chalcopyrite LiGaTe2 (I-42d) by r2SCAN → phonon thermal conductivity κph in the direction where it is highest, from the Boltzmann equation with r2SCAN at 300 K 8.14 W/m-K
Ag2CaGe2 (#139) by r2SCAN → mean atomic volume 20.4 Å3/atom; vs expt.: volume = 20.49 Å³/atom (diffraction)
As7In8P (#216) by r2SCAN+rVV10, harmonic → lowest cell-doubling phonon frequency (r2SCAN, negative if imaginary) 36 cm^-1, highest Γ-point phonon frequency without LO-TO splitting (r2SCAN) 299 cm^-1, softest optical mode frequency at the Γ point (r2SCAN, negative for an unstable mode) 43 cm^-1, mean phonon wavenumber at the r²SCAN level 154 cm^-1, phonon zero-point energy computed with the r2SCAN functional 28.7 meV/atom, upper bound of the lowest-frequency phonon gap divided by its lower bound (r²SCAN including dispersion interactions, 1 without a gap) 1.1
Cu3OTi3 (#227) by r2SCAN → density 6.68 g cm⁻³, energy relative to competing phases 4 meV/atom, cohesive energy per atom 4.99 eV atom⁻¹, N(EF) 0.59 per eV per atom
L21 Co2SnTi, start: r²SCAN by G0W0@r2SCAN → quasiparticle residue ZF at the Fermi surface in G₀W₀ starting from r2SCAN 0.64, reduction in band dispersion at EF by G₀W₀ corrections to r²SCAN 14 %, G0W0 occupied bandwidth (r2SCAN starting point) 7.10 eV
In4MgPd2 (#123) by r2SCAN → bulk modulus K 83 GPa
Ge2Pt (#58) by isotropic Eliashberg theory in r2SCAN → Tc obtained from the isotropic Eliashberg equations with the r²SCAN functional 0.5 K
BiGdTe (#129) by r2SCAN → net spin moment 0.00 μB per atom
(012)-oriented Al11Tc4 surface (#2) by r2SCAN → γ_surf 1.97 J m-2
HgI4Na2 (#121) by r2SCAN+rVV10 → ΔEf -0.91 eV atom⁻¹
GaLaO5Ti (#55), temperature: 300 by Boltzmann equation in PET-MAD, on a structure that the potential relaxed and DFT didn't → orientationally averaged κph at T = 300 K from the BTE with MLIP force constants 5.94 W/m-K, BTE-calculated κ_latt in the direction of easiest heat flow at 300 K (ML interatomic potential) 6.22 W/m-K, phonon thermal conductivity κph in the direction where it is lowest, from the Boltzmann equation with an ML potential at 300 K 5.61 W/m-K, ratio of maximum to minimum directional lattice thermal conductivity at 300 K from the Boltzmann transport equation with a machine learning interatomic potential 1.11, MLIP-BTE average κ_lat at 300 K with no isotope scattering 5.95 W/m-K, mean relative phonon linewidth at 300 K (BTE, machine-learning potential) 2.03 %
Fe4Ir (#87) by r2SCAN → mean atomic volume 12.4 Å3/atom
thortveitite-type Ge2In2O7 (#12) by r2SCAN → ΔEf -1.82 eV atom⁻¹
double perovskite La2MgMnO6 by r2SCAN → bulk modulus K 159 GPa
rock-salt YBi (Fm-3m) by Eliashberg theory (on r2SCAN's linear response, with PBEsol's spin-orbit correction) → thermodynamic critical field Hc at 0 K 0 mT
PtSe2 (P-3m1) by r2SCAN → mean atomic volume 23.2 Å3/atom; vs expt.: volume = 20.18 Å³/atom (diffraction)
Ca2Ni4In3 (Cmce) by r2SCAN → net spin moment 0.00 μB per atom
Ge2O7Sr3 (#139), temperature: 600 by Boltzmann equation in PET-MAD, on a structure that the potential relaxed and DFT didn't → orientationally averaged κph at T = 600 K from the BTE with MLIP force constants 3.97 W/m-K, BTE-calculated κ_latt in the direction of easiest heat flow at 600 K (ML interatomic potential) 4.56 W/m-K, phonon thermal conductivity κph in the direction where it is lowest, from the Boltzmann equation with an ML potential at 600 K 2.79 W/m-K, ratio of maximum to minimum directional lattice thermal conductivity at 600 K from the Boltzmann transport equation with a machine learning interatomic potential 1.64, MLIP-BTE average κ_lat at 600 K with no isotope scattering 3.98 W/m-K, mean relative phonon linewidth at 600 K (BTE, machine-learning potential) 5.64 %
rhombohedral GeSe (#160) by r2SCAN+D4 → mean atomic volume 23.2 Å3/atom; vs expt.: GeSe (Pnma): volume = 22.57 Å³/atom (diffraction)
C4NbTi4 (#12) by r2SCAN → net spin moment 0.00 μB per atom
BiO2 (#15) by r2SCAN → phonon thermal conductivity κph in the direction where it is highest, from the Boltzmann equation with r2SCAN at 300 K 6.38 W/m-K
(100)-oriented Ca2In2La2N surface (#141) by r2SCAN → work function Φ 2.98 eV
(0001)-oriented Co9Sc2Th surface (#166) by r2SCAN → γ_surf 2.09 J m-2
Be3O4Sr (#190) by r2SCANh → mean atomic volume 10.1 Å3/atom; vs expt.: volume = 10.21 Å³/atom (diffraction)